DFT-LDA predicts that Li2MgHgAs2 (P-4m2) (remark: doubtful: the gap is so narrow that the bands may be crossed or inverted) has a calculated minimum direct energy gap of 0.143 eV.

TASK gives YInS2 (R-3m) a calculated minimum direct energy gap of 2.589 eV.

r2SCAN meta-GGA gives S$_2$SeZn$_3$ (No. 160) (+3% biaxial strain in the (0001) plane) a calculated minimum direct energy gap of 2.118 eV.

r2SCAN meta-GGA predicts that Cd$_4$HgTe$_5$ (No. 160) (+3% shear strain between [11-20] and [0001]) has a calculated minimum direct energy gap of 0.573 eV. In the lab, unstrained Cd4HgTe5 (alloy, F-43m) shows a band gap of 1.05 eV (300 K, optical transmission).